Calculated properties

HfTeS in C2/m by r2SCAN => density 6.52 g/cm³, energy above competing phases 1 meV/atom
norbergite-type Al₃BO₆ by r2SCAN => formation energy -3.14 eV per atom
RbCs₂H₃ in P3̄m1 by PBEsol => magnetic moment 0.00 μB per atom
HgIn in R-3m by G0W0 from r²SCAN => lifetime of electrons at 2 eV by G0W0 12.9 fs, inelastic mean free path of electrons at 2 eV by G0W0 20.0 nm, inelastic mean free path of electrons at 5 eV by G0W0 3.8 nm, lifetime of holes at 2 eV by G0W0 10.1 fs, inelastic mean free path of holes at 2 eV by G0W0 13.4 nm
BeNi₂Li in Fm3̄m, spin-orbit: if heavy by r2SCAN => phonon-limited resistivity at 300 K along the best direction in r2SCAN, with any correction for spin-orbit coupling 4.75 μΩ cm, ratio of the highest to the lowest resistivity by direction in r2SCAN, with any correction for spin-orbit coupling 1.00, phonon-limited resistivity at 77 K by Ziman's formula in r2SCAN, with any correction for spin-orbit coupling 0.54 μΩ cm, rise of the phonon-limited resistivity with temperature at 300 K in r2SCAN, with any correction for spin-orbit coupling 0.407 % per K, Drude lifetime of the electrons at 300 K in r2SCAN, with any correction for spin-orbit coupling 28.8 fs, plasma energy in r2SCAN, with any correction for spin-orbit coupling 5.98 eV
SbTeI in C2/m by r²SCAN+rVV10 => volume 35.7 Å³ per atom; vs experimental value: volume 34.63 Å³/atom (diffraction)
Bi₂AgTlTe₄ in R3̄m by r²SCAN+rVV10 => density 8.11 g/cm³, cohesive energy 2.84 eV/atom
Mo₄Y₂O₁₅ in P2₁/c by AMSET without the carriers' screening of phonons (r²SCAN's bands fitted to HSE06's, with spin-orbit coupling) => mobility of electrons at 900 K by AMSET 0.0 cm²/(V s), peak power factor with electrons at 900 K by AMSET 0.1 μW/(cm K²), Seebeck coefficient with 10¹⁹ electrons per cm³ at 900 K by AMSET -534 μV/K, peak figure of merit with electrons at 900 K for an assumed lattice 0.01, mobility of electrons at 900 K by AMSET along the second-best axis 0.0 cm²/(V s), rate at which polar phonons scatter electrons in the pure crystal at 900 K 1512.5 per ps
Al₄MgTe₇ in P1 by HSEsol => electronic permittivity 7.16, lowest optical vibration at Γ 48 cm⁻¹, highest vibration at Γ, with the longitudinal shift 376 cm⁻¹
PbGeSe₂(101̄4) in R3m by r²SCAN+rVV10 => surface energy 0.34 J/m²
ErHg2 in P6/mmm by r2SCAN => volume 23.1 Å³ per atom; vs experimental value: volume 22.80 Å³/atom (diffraction)
VTi₃B₆ in Amm2 by r2SCAN => magnetic moment 0.00 μB per atom
BiInNa in P4/nmm by r²SCAN+rVV10 => magnetic moment 0.00 μB per atom
CsRbGa₂TaO₉As in P2₁ by r2SCAN => electronic permittivity by r2SCAN 3.22
CaSO4 in P21/c by r²SCAN+rVV10 => shear modulus 29 GPa, Young's modulus 74 GPa; vs experimental value: CaSO4 (anhydrite, Cmcm): shear modulus 29.3 GPa (298 K, Voigt-Reuss-Hill average), Young's modulus 79 GPa
FeSeS in Pbca by r²SCAN+rVV10 => volume 14.6 Å³ per atom
TaTl₃Se₂ in R3m by r²SCAN+rVV10 => shear modulus 13 GPa, Young's modulus 35 GPa
MnSmB₄ in Cmmm by r2SCAN (remark: 4f moments left out) => magnetic moment 0.00 μB per atom
Mo₄Ta₂C₃N₃ in Amm2 by the Boltzmann equation for a metal (r²SCAN, scaled by Ziman's formula, with PBEsol's spin-orbit correction) => phonon-limited resistivity at 77 K by Ziman's formula 0.62 μΩ cm
Ga₂Ta₄C in Fd3̄m by r2SCAN => density 13.92 g/cm³, energy above competing phases 52 meV/atom, cohesive energy 6.90 eV/atom, states at Fermi level 0.27 per eV per atom
TaHfN in P4/nmm by the Boltzmann equation for a metal (r²SCAN, scaled by Ziman's formula, with PBEsol's spin-orbit correction) => phonon-limited resistivity at 77 K by Ziman's formula in r2SCAN, with any correction for spin-orbit coupling 4.23 μΩ cm
Os₄Te₃Se₅ in Pm by r²SCAN+rVV10 => magnetic moment 0.00 μB per atom
Ti4AlC3 in P63/mmc by r2SCAN => computed band gap 0.00 eV
CdHgMg₂Se₄ in I4̄2m by AMSET without the carriers' screening of phonons (r²SCAN's bands fitted to HSE06's, with spin-orbit coupling) => share of polar phonons in the pure crystal's scattering of electrons at 600 K 97 %, ratio of the best axis's peak power factor with electrons at 600 K by AMSET to the worst axis's at that doping 1.2, peak power factor with electrons at 600 K by AMSET along the best axis 3.0 μW/(cm K²), conductivity with 10¹⁹ electrons per cm³ at 600 K by AMSET 95 S/cm, mobility with 10¹⁹ electrons per cm³ at 600 K by AMSET 59 cm²/(V s)
AgBaP in P6₃/mmc by r²SCAN+rVV10 => magnetic moment 0.00 μB per atom
NbLaO₄ in C2/c by r2SCAN => density 5.90 g/cm³, energy above competing phases 17 meV/atom, cohesive energy 7.03 eV/atom; vs experimental value: NbLaO4 (monoclinic, C2/c): density 5.906 g/cm³ (powder, X-ray density, XRD unit cell)
Au₃TlS₂ in Ima2 by r2SCAN => computed band gap 0.91 eV
AlSbO₄ in P2₁/c by r2SCAN => computed band gap 2.70 eV
CuRa₂O₃ in Immm by r²SCAN+U => magnetic moment 0.00 μB per atom
TaGe2 in P6222, spin-orbit: if heavy by Eliashberg theory (on r²SCAN's linear response, with PBEsol's spin-orbit correction) => coherence length without defects 170 nm, spread of the superconducting gap over the Fermi surface in r2SCAN, with any correction for spin-orbit coupling 25 %, product of λ and the phonons' mean square energy in r2SCAN, with any correction for spin-orbit coupling 192 meV²
Al₂CoFe₄Ti in R3m by r2SCAN => volume 12.4 Å³ per atom
AlPtTa₆(2 0 1) in Pm3̄ by r2SCAN => surface energy 2.62 J/m²